Computed values

1. C6H5ClN2O2 [Pc, No. 7], at 0.5 GPa: r2SCAN+D3(BJ) volume per atom 10.1 Å³ per atom; vs experimental value: C6H5ClN2O2 (Pc) at ambient pressure: volume = 11.31 Å³/atom (293 K, diffraction)